crystal, space group, system, observed, method, energy of formation [eV per atom]
LuAlGeO5, "Pbam, no. 55", -, -, r²SCAN, -2.98
BaCuGe, "P6_3/mmc, no. 194", -, -, r2SCAN+rVV10, -0.41
BaCdGa, "P-6m2, no. 187", -, -, r2SCAN+rVV10, -0.40
BiCuTe3, R3m, -, -, GGA-PBE, -0.01
W3Mn3C, "P4/mmm, no. 123", -, -, r²SCAN, 0.15
Sr2Ge2SeS3, P21, -, -, r²SCAN, -1.37
LiSiSb, "F-43m, no. 216", -, -, r²SCAN, 0.12
CsTaB2O6, "Cm, no. 8", -, -, r²SCAN, -2.79
KI2O5F, "P2_1, no. 4", -, -, r2SCAN+rVV10, -0.92
Na2PdSe2, "Cmc2_1, no. 36", -, -, r²SCAN, -0.95
CsBaOs4P4, P4/mmm, -, -, r²SCAN, -0.65
BaCdGeS4, "I-4, no. 82", -, -, r²SCAN, -1.18
NiAs-type MgTe, P63/mmc, no spin, "MgTe (P63mc): formation enthalpy -208 kJ/mol (powder, tabulated experimental enthalpy)", r²SCAN, -1.00
BaNH (barium imide), "I4mm, no. 107", -, "BaNH (Fm-3m): formation enthalpy -53.8 kcal/mol, or -0.778 eV/atom (298 K)", r²SCAN, -0.74
Ba5Hg3Pb3, "P-6m2, no. 187", -, -, GGA-PBE, -0.47
LaLuPd2Si6, "P4mm, no. 99", -, -, r²SCAN, -0.61
Li3BN2, P42/mnm, -, formation enthalpy -534 kJ/mol (give or take 0.029), HSE, -0.86
Rb2ZnTiO4, "Cmc2_1, no. 36", -, -, r²SCAN, -2.35
Tl2CaSnTe4, "I-42m, no. 121", -, -, r2SCAN+rVV10, -0.67
TbTl, "P4/mmm, no. 123", -, -, r²SCAN, -0.47
CdSiO3 (cadmium metasilicate), "R-3, no. 148", -, CdSiO3 (phase not stated): formation enthalpy -271.06 kcal/mol (298 K), HSE, -2.07
NbPO5 (niobyl phosphate), "Pc, no. 7", no spin, -, r²SCAN, -2.65
Pt2H, "Cmm2, no. 35", -, -, r2SCAN+rVV10, 0.08
Sr2Tl2N, "Pmmn, no. 59", -, -, rev-vdW-DF2, -0.51
D023 Cu3Zn, I4/mmm, -, Cu3Zn (phase not stated): formation enthalpy -30.1 kJ/mol (298 K), r²SCAN, -0.08
BeSiAs2, P-4m2, -, -, r²SCAN, -0.29
LiC5O4N2H3·H2O, "P1, no. 1", -, -, HSE06+D3, -0.85
Zn2GeO4 (zinc orthogermanate), "I-42d, no. 122", -, -, r²SCAN, -1.74
Hf2TaAgCd, I4mm, -, -, r²SCAN, -0.03
Ba2LaGaO5, "Ama2, no. 40", -, -, r²SCAN, -2.96
MoTc2B4C, "P3m1, no. 156", -, -, r²SCAN, -0.34
BaBi2O4, "C2/m, no. 12", -, -, r²SCAN, -1.83